formula; space group; system; experimental value; functional; remark; result
4H-stannic sulfide; -; biaxially strained by +4.5% in the (0001) plane, cell otherwise fixed; unstrained SnS2 (CdI2 type, P-3m1): smallest direct gap 2.88 eV (single crystal, forbidden direct transitions, optical absorption); evGW0@r2SCAN; -; computed lowest direct bandgap 2.181 eV
ZnTiF₆ (zinc fluorotitanate); Fm3̄m; -1.5% equibiaxial strain in (001); -; r2SCAN50; -; computed lowest direct bandgap 10.89 eV
Pb₂SSe; I4₁/amd; under an applied pressure of 3 GPa; PbS0.5Se0.5 (alloy, Fm-3m) at ambient pressure: band gap 0.33 eV (300 K); DSH; -; computed lowest direct bandgap 0.330 eV
GaAlAs₂; P3m1; +1.5% equibiaxial strain in (0001); -; r2SCAN+D3(BJ); -; computed lowest direct bandgap 1.061 eV
SrAuF₅; P1̄; -; -; HSE06; -; "computed lowest direct bandgap 4.421 eV; shear modulus (VRH average) 10.52 GPa; Hill-averaged Young's modulus 26.15 GPa; ν_VRH 0.243; longitudinal sound speed in the polycrystalline material 2.542 km s⁻¹; v_t (polycrystal) 1.481 km s⁻¹"
GaSe; R-3m; on the lattice of GaS; unstrained GaSe (phase not stated): smallest direct gap 2.13 eV (single crystal, 10 K, direct, at zone centre, n=1 exciton energy plus binding energy, excitonic reflection spectrum); rVV10; -; computed lowest direct bandgap 1.078 eV
CsNaPH; P3m1; -; -; DD-r2SCANH; -; computed lowest direct bandgap 2.654 eV
PtS (platinous sulfide); P4₂/mmc; under an applied pressure of 6 GPa; PtS (tetragonal, B17, P42/mmc) at ambient pressure: optical gap 0.8 eV (polycrystal); LDA; -; computed lowest direct bandgap 0.587 eV
KSc₂NbO₆; C2/m; in the unit cell of KY₂NbO₆; -; DD-RSH-CAM; -; computed lowest direct bandgap 6.248 eV
In₂Al₃N₅; R3m; +2% equibiaxial strain in (0001); -; DD-RSH-CAM; -; computed lowest direct bandgap 2.523 eV
CsAlTe2; C2/c; -; -; vdW-DF3-opt1; -; computed lowest direct bandgap 2.234 eV
MgB₂O₄ (magnesium metaborate); Cccm; -; -; B3LYP; -; computed lowest direct bandgap 7.800 eV
LaTaN2Te; P4mm; -; -; Hartree-Fock; -; computed lowest direct bandgap 7.350 eV
HfRuAl₂; F4̄3m; -; -; r2SCAN; -; computed lowest direct bandgap 0.258 eV
Ga2Al2N3As; Cmm2; -; -; Hartree-Fock; doubtful; computed lowest direct bandgap 6.351 eV
Sn₂PtS₃Se₃; Cm; +2% equibiaxial strain in (001); -; DD-r2SCANH; -; computed lowest direct bandgap 1.790 eV
Ag₂SbAlS₄; I4̄; -; -; PBEsol; -; computed lowest direct bandgap 1.323 eV
SrZnCdF6; P312; +1% biaxial strain in the (0001) plane; -; HSE06; -; "computed lowest direct bandgap 6.703 eV; total energy per atom referenced to zero strain 0.838 meV/atom; average in-plane normal stress (+ tensile, − compressive) 0.861 GPa"
MgHgZn2S4; P-4m2; -; -; HISS; -; "computed lowest direct bandgap 2.892 eV; directional harmonic mean hole mass ⟨1/m_h*⟩⁻¹ 0.522 m₀; shear modulus (VRH average) 27.20 GPa; Hill-averaged Young's modulus 72.48 GPa; stiffness matrix element C11 116.5 GPa; stiffness matrix element C12 37.35 GPa"
PbLaNaSeTe₂; Cmcm; -; -; LAK; -; computed lowest direct bandgap 1.827 eV
Be₂CdHgSe₄; I4̄; -; -; r2SCAN; -; computed lowest direct bandgap 1.710 eV
YScIn2N4; R-3m; +1.6% uniaxial strain along [0001], other dimensions held; -; r2SCAN; -; computed lowest direct bandgap 2.194 eV
spinel zinc gallium oxide; Fd3̄m; -; -; BEEF-vdW; -; computed lowest direct bandgap 2.527 eV
Li2BaSrSb2; P-3m1; on the lattice of Li2BaCaSb2; -; HSE06; -; computed lowest direct bandgap 1.312 eV